## TiRuAuSn (space group I-4m2)
OFR2 results
volume: 16.3 Å³/atom

## LiYPdGe (space group F-43m)
MS2 results
volume: 16.9 Å³/atom

## InGa3AlAs2Sb3 (space group Cm), at 1.5 GPa
DFT-PBEsol results
volume: 26.5 Å³/atom

## AgAlTe2 (space group P-4m2)
LAK results
volume: 32.4 Å³/atom
experiment: AgAlTe2 (I-42d): volume 29.31 Å³/atom (diffraction)

## LaRh3Al2 (space group P6/mmm)
rev-vdW-DF2 results
volume: 17.7 Å³/atom

## MgMoO4 (space group Cmcm)
rVV10 results
volume: 13.3 Å³/atom
experiment: MgMoO4 (C2/m): volume 13.23 Å³/atom (293 K, diffraction)

## Hf2ZrNi4Sb4 (space group I-42m)
N12 results
volume: 19.2 Å³/atom

## BaInAlGe2 (space group P3m1)
DFT-PBEsol results
volume: 26.0 Å³/atom